Simulation summary

Li2NaInCl6 (R3), -2.4% biaxial strain in the (10-10) plane, other dimensions held by hybrid DFT (HSE06) (remark: without LO-TO splitting) -> highest optical phonon frequency at Γ 293 cm-1
Ca$_4$Ru (Pm$\bar{3}$m) by HISS (remark: without LO-TO splitting) -> highest optical phonon frequency at Γ 202 cm-1
Sr$_2$Ca$_2$SbBiO (I4mm) by DFT (PBEsol) (remark: without LO-TO splitting) -> highest optical phonon frequency at Γ 287 cm-1
pyrite-type SnN$_2$ by DFT (r2SCAN) (remark: without LO-TO splitting) -> highest optical phonon frequency at Γ 882 cm-1
Pb$_7$S$_5$Se$_2$ (R3m) by DFT (PBEsol) (remark: without LO-TO splitting) -> highest optical phonon frequency at Γ 248 cm-1
ZrPtSn (F$\bar{4}$3m) by PET-OMAD-S (machine-learned potential) (remark: without LO-TO splitting) -> highest optical phonon frequency at Γ 187 cm-1
InGaN$_2$ (P3m1), at 1.5 GPa by DFT (PBEsol) (remark: without LO-TO splitting) -> highest optical phonon frequency at Γ 654 cm-1
Cs$_2$BiOF$_5$ (I4mm) by DFT (PBEsol) (remark: without LO-TO splitting) -> highest optical phonon frequency at Γ 671 cm-1
LiYS$_2$ (I4$_1$/amd), +0.8% biaxial strain parallel to (001) by DFT (PBEsol) (remark: without LO-TO splitting) -> highest optical phonon frequency at Γ 278 cm-1
Ga$_4$AlN$_2$Sb$_3$ (R3m) by PET-MAD-S 1.6 (machine-learned potential) (remark: without LO-TO splitting) -> highest optical phonon frequency at Γ 703 cm-1
Ni$_2$NbPO$_7$ (Cm) by MACE-MPA-0 (machine-learned potential) (remark: not the ground state; without LO-TO splitting) -> highest optical phonon frequency at Γ 1034 cm-1
anatase TiO2 (I41/amd), -0.8% uniaxial strain along [001] by DFT (r2SCAN) (remark: without LO-TO splitting) -> highest optical phonon frequency at Γ 627 cm-1 [experiment: unstrained TiO2 (anatase, I41/amd): highest zone-centre phonon 639 cm⁻¹ (powder, Raman)]